RbCuBr2 in Cmcm was studied in hybrid DFT (HSE06), where its calculated smallest direct gap equals 3.07 eV. Within DFT (r2SCAN), GaMgF5 in C2/c, No. 15 is found to have a ΔHf of -3.26 eV/atom. V4SrO9 in P4/n, No. 85 was studied in DFT (r2SCAN), where its density ρ equals 3.89 g cm⁻³, its energy relative to competing phases equals 30 meV/atom and its E_coh equals 6.07 eV/atom. Ti3VMo in P21/m was studied in DFT (r2SCAN), where its K0 equals 128 GPa. Within DFT (r2SCAN), the (100) surface of Co2Ge3 in C2/c is found to have a WF of 4.57 eV. The (023) surface of V2MnO5 in Cmcm, No. 63 was studied in DFT (r2SCAN), where its surface energy per unit area equals 0.83 J/m². Within r2SCAN+rVV10, the (100) surface of Bi4Te3S3 in Cm is found to have a surface energy per unit area of 0.15 J/m². Within r2SCAN+U, ScCu6O8 in Fm-3m, No. 225 is found to have a density ρ of 4.85 g cm⁻³ and an energy relative to competing phases of 49 meV/atom. Within r2SCANh, TaLi7O6 in R3, No. 146 is found to have an average volume per atom of 9.1 Å3/atom. Within DFT (r2SCAN), Y6SbO12 in R-3, No. 148 is found to have an average volume per atom of 13.6 Å3/atom. CuAl3As2Te2 in P-4m2 was studied in hybrid DFT (HSE06), where its 300 K lattice thermal conductivity (LTC) along a from the Peierls–Boltzmann equation using HSE06 equals 15.67 W/m·K, its lattice thermal conductivity along the b axis at 300 K from the Boltzmann transport equation with HSE06 equals 15.67 W/m·K, its κL,c (300 K, BTE, HSE06) equals 7.53 W/m·K, its phonon MFP at 50% of cumulative κL at 300 K from the HSE06 Boltzmann transport equation equals 88.0 nm, its average lattice thermal conductivity without isotope scattering at 300 K from the Boltzmann transport equation using HSE06 equals 13.30 W/m·K and its τ_4ph⁻¹/τ_tot⁻¹ for heat-carrying phonons at T = 300 K (HSE06, Boltzmann equation) equals 15.3 %. RhMg2Ge in P6_3/mmc, No. 194 was studied in G0W0@r2SCAN, where its G0W0 quasiparticle lifetime of electrons 2 eV above the Fermi level equals 10.41 fs, its inelastic mean free path (IMFP) of 2 eV electrons from G₀W₀ equals 6.5 nm, its inelastic mean free path (IMFP) of 5 eV electrons from G₀W₀ equals 1.9 nm, its τh at 2 eV (G₀W₀) equals 7.4 fs and its G0W0 hole inelastic mean free path at 2 eV equals 1.9 nm. Within r2SCAN+rVV10, HP-Bi2O3 in P31c, No. 159 is found to have a density ρ of 9.99 g cm⁻³, an energy relative to competing phases of 27 meV/atom and an E_coh of 4.05 eV/atom. Experiment gives Bi2O3 (P21/c) a cohesive energy of 1735.6 kJ/mol (298.15 K, enthalpy of atomisation at 298 K). Experiment gives Bi2O3 (α (bismite), P21/c) a density of 9.37 g/cm³ (calculated from unit cell, X-ray density). Tl3AgTe2 in P21/c was studied in r2SCAN+rVV10, where its shear modulus equals 10 GPa and its Young's modulus equals 28 GPa. The (150) surface of In4NiLa in Cmcm, No. 63 (without spin polarization) was studied in DFT (r2SCAN), where its WF equals 3.86 eV. ordered Mg0.75Hg0.25Te in P-43m, No. 215 was studied in r2SCAN+rVV10, where its ΔHf equals -0.80 eV/atom. CsCl-type CdCa was studied in r2SCAN+rVV10, where its ΔHf equals -0.37 eV/atom. Within DFT (r2SCAN), YZrSn in P4/nmm is found to have an average volume per atom of 26.3 Å3/atom. Within Boltzmann equation in r2SCAN, with Ba's mass set to 40.1, Mn2BaAs2 in P-3m1, No. 164 (temperature: 300, mass of: Ba, mass: 40.1) is found to have an average phonon linewidth-to-frequency ratio at 300 K from the r2SCAN Boltzmann transport equation with the mass of one element modified of 0.80 %, a relative coherence contribution to the lattice thermal conductivity at 300 K (BTE, r2SCAN, one element's mass changed) of 0.99 %, a four-phonon contribution to the total scattering rate of heat-carrying phonons at 300 K with one element's mass modified (BTE, r2SCAN) of 7.2 % and a mean free path above which phonons carry half of the heat at 300 K (Boltzmann transport equation, r²SCAN, altered mass for one element) of 29.1 nm. Within HSE06, on the structure from r2SCAN+U, V4Sr4O11 in Pm, No. 6 is found to have an electronic part of the relative permittivity (εel) of 5.61. The (100) surface of VCsTeO6 in Imma, No. 74 was studied in DFT (r2SCAN), where its surface energy per unit area equals 0.64 J/m². Within Boltzmann equation in r2SCAN, HgCrTeO6 in C2/c is found to have a r2SCAN BTE coherent share of κ_lat at 300 K of 10.11 % and a mean phonon Γ/ω at 300 K (r2SCAN BTE) of 3.32 %. Bi4Ba3KO12 in Pmm2, No. 25 was studied in G0W0@r2SCAN, where its Fermi-level band narrowing in r2SCAN-based single-shot GW equals -7 %, its G0W0 occupied bandwidth (r2SCAN starting point) equals 13.69 eV and its quasiparticle residue ZF at the Fermi surface in G₀W₀ starting from r2SCAN equals 0.642. Within optB86b-vdW, Ti2PTe2 in R-3m, No. 166 is found to have a calculated band-gap energy of 0.00 eV. Experimentally, it has a band gap of 0 eV (rhombohedral tetradymite type, metallic, no gap). Zn3Se2S in Cc, No. 9 was studied in r2SCAN+rVV10, where its net spin moment equals 0.00 μ_B/atom. CsNdZnTe3 in Cmcm was studied in DFT (r2SCAN), where its K0 equals 19 GPa. GaCu3Te4 in I-42m, No. 121 was studied in r2SCAN+rVV10, where its K0 equals 62 GPa. Within DFT (r2SCAN), ordered CuIn0.5Ga0.5Te2 in I-4, No. 82 is found to have a κL along the highest-κ direction at 300 K (r2SCAN, BTE) of 7.97 W/m·K. Within an optimally tuned hybrid with spin-orbit coupling, TiBa4O6 in R-3c, No. 167 is found to have a calculated band-gap energy of 4.66 eV. Within DFT (r2SCAN), InZnTi2 in P4/mmm, No. 123 is found to have a calculated band-gap energy of 0.00 eV. Within DFT (r2SCAN), the (10-11) surface of Ga3ZnTi5 in P6_3/mcm, No. 193 is found to have a surface energy per unit area of 1.91 J/m². Zr2O9P2 in Cmce, No. 64 was studied in r2SCAN+rVV10, where its ΔHf equals -3.12 eV/atom.